DFT results

| Compound | Symmetry | measured | Functional | Volume [Å^3/atom] |
|---|---|---|---|---|
| C<sub>6</sub>H<sub>5</sub>N<sub>3</sub> | P2<sub>1</sub>/m, monoclinic | volume 10.31 Å³/atom (120 K, diffraction) | r2SCAN | 10.9 |
| Zr3TiO8 | P-1 | - | HSE06 | 11.3 |
| D022 NbPd<sub>3</sub> | - | volume 15.01 Å³/atom (diffraction) | PBEsol | 15.0 |
| Sc3MgPt2 | P-3m1 | - | r2SCAN | 18.9 |
| BiSbOS<sub>2</sub> | P4/nmm, tetragonal | - | r²SCAN+D4 | 20.8 |
| KLaTe<sub>2</sub> | R-3m, rhombohedral | volume 38.36 Å³/atom (diffraction) | r²SCAN+rVV10 | 38.4 |
| ZrNi<sub>4</sub>In | F-43m, cubic | - | r2SCAN | 13.5 |
| Gd<sub>2</sub>W<sub>3</sub>O<sub>12</sub> | Pbcn, orthorhombic | - | r2SCAN | 21.8 |